## AgCNS in C2/c, #15, at 4 GPa
HSE06 hybrid DFT results
calculated direct band gap: 3.385 eV

## potassium telluride in P4/nmm, #129
DD-RSH-CAM results
calculated direct band gap: 3.362 eV

## Li2RaSiS4 in I-42m, #121
TASK results
calculated direct band gap: 4.378 eV

## InGa3Al2As6 in P3m1, #156
GGA-PBEsol results
calculated direct band gap: 0.199 eV

## BSe in R-3m, at 0.5 GPa
DD-RSH-CAM results
calculated direct band gap: 4.127 eV

## FrCs3Br4 in Cmmm, #65, -2.25% biaxial strain in the (010) plane
DD-RSH-CAM results
calculated direct band gap: 7.456 eV

## ScInAlN3 in P3m1, #156
WC results
calculated direct band gap: 2.144 eV

## Cd2Zn3S3Te2 in R3m, #160
HSE06 hybrid DFT results
calculated direct band gap: 0.618 eV
hole conductivity effective mass (directional harmonic mean): 0.341 m₀

## Ga5Al2P4As3 in R3m, #160
rMGGAC results
calculated direct band gap: 2.258 eV

## TiSnS2Te2 in C2, #5
GGA-PBEsol results
calculated direct band gap: 0.775 eV

## InAl4PAs4 in R3m, #160, -0.75% uniaxial strain along [0001]
OFR2 results
calculated direct band gap: 1.358 eV

## lead(II) selenide in I4/mmm, #139, at 2 GPa
HSEsol results
calculated direct band gap: 1.384 eV
measured: PbSe (rocksalt, Fm-3m) at ambient pressure: smallest direct gap 0.29 eV (300 K)

## Na2CuPS4 in I-4, #82, on the lattice of Ag2CuPS4
DD-RSH-CAM results
calculated direct band gap: 4.620 eV

## pseudowollastonite-type strontium metasilicate, +3.6% biaxial strain in the (001) plane
evGW@r2SCAN results
calculated direct band gap: 7.737 eV

## LiAgTe in F-43m, #216
M11-L results
calculated direct band gap: 2.066 eV

## Ba5V4O15 in P-3m1, #164, on the lattice of Ba5Nb4O15
HSE06 hybrid DFT results
calculated direct band gap: 2.602 eV

## platinum monosulfide in P42/mmc, #131, +0.75% shear strain between [001] and [100]
revM11 results
calculated direct band gap: 7.082 eV
measured: unstrained PtS (P42/mmc): optical gap 1.4 eV (at an unstated temperature, by diffuse reflectance)

## Pt3SeS5 in R3, #146
optB88-vdW results
calculated direct band gap: 0.731 eV

## WMoSe4 in R3m, #160
HSE06 hybrid DFT results
calculated direct band gap: 1.686 eV
measured: WMoSe4 (alloy, P63/mmc): smallest direct gap 1.6 eV (80 K, reflectance)

## antiferrodistortive strontium titanium oxide, +2% uniaxial strain along [100], other dimensions held
HSE06 hybrid DFT results
calculated direct band gap: 3.243 eV
measured: unstrained SrTiO3 (perovskite, I4/mcm): band gap 3.26 eV (single crystal, 3 K, optical absorption)

## MgZnSi2Sb3P in P1, -1.6% uniaxial strain along [001]
GGA-PBEsol results
calculated direct band gap: 0.556 eV

## titanium(IV) nitride in Pnma, #62
HSE06 hybrid DFT results
calculated direct band gap: 1.028 eV

## LaSc5O9 in Cm, #8, -0.8% uniaxial strain along [010]
HSE06 hybrid DFT results
calculated direct band gap: 4.943 eV

## Pb4ZnS3Se2 in R3m
HSE03+SOC results
calculated direct band gap: 1.063 eV

## Ga3SnCN3 in Pm, #6
HSE06 hybrid DFT results
calculated direct band gap: 1.768 eV
hole conductivity effective mass (directional harmonic mean): 0.415 m₀

## Mg2HgZn2O5 in R3m, #160
r2SCAN meta-GGA results
calculated direct band gap: 0.308 eV

## Hg2Zn3S2Te3 in R3m, #160, +1.5% shear strain between [1-100] and [11-20]
B3LYP+SOC results
calculated direct band gap: 0.305 eV
energy difference ΔE with respect to the unstrained lattice: 0.341 meV/atom
shear stress τ: 0.314 GPa

## Pb2Sn2Se2TeS in Cm
r2SCAN0 results
calculated direct band gap: 1.468 eV

## tetragonal zircon BiVO4 in I41/amd
LDA+U results
calculated direct band gap: 2.812 eV

## Cs2CaMgI2Br4 in I4/mmm, #139
HSE06 hybrid DFT results
calculated direct band gap: 4.563 eV

## MgHgZnSe3 in Cm, #8
HSE06 hybrid DFT results
calculated direct band gap: 1.738 eV

## Ga3As2Sb in Pmn21
r2SCAN meta-GGA results
calculated direct band gap: 0.259 eV